Simulation summary

As measured, Bi2Te3 (R-3m) has a formation enthalpy of -0.16 eV/atom (298 K). HSEsol predicts that tellurobismuthite (bismuth telluride) has a formation energy per atom of -0.25 eV/atom.

vdW-DF3-opt2 gives chalcopyrite CuGaS2 [I-42d] a formation energy per atom of -0.62 eV/atom.

r2SCAN0 gives B2 TiFe a net magnetic moment μ of 0.25 μB/atom.

optB86b-vdW gives DyCuGe [P6_3mc, no. 186] a formation energy per atom of -0.73 eV/atom.

As measured, LiF (Fm-3m) has a refractive index of 1.392 (at 632.8 nm). PBE gives rocksalt lithium fluoride (remark: of the electrons alone, at long wavelengths) a refractive index (RI) of 1.43 and a birefringence Δn of 0.000.

OFR2 gives palladium silicide [P-62m, no. 189] a net magnetic moment μ of 0.00 μB/atom.

Experiment gives MnNiSb (F-43m) a Debye temperature of 312 K (bulk, from wave vector dependent scattering, inelastic neutron scattering). r2SCAN predicts that half-Heusler MnNiSb has a sound velocity, longitudinal of 4.93 km s⁻¹, a shear sound velocity of 2.71 km s⁻¹ and a characteristic Debye temperature Θ of 349 K.

Experiment gives Bi6Cu3S10I (Pnma) a = 17.476, b = 4.008, c = 27.391 Å (296 K, diffraction, on the paper's own axes). optB86b-vdW gives Bi6Cu3S10I [Pnma, no. 62] a lattice constant a of 17.450 Å, a b lattice parameter of 3.993 Å and a c of 27.296 Å.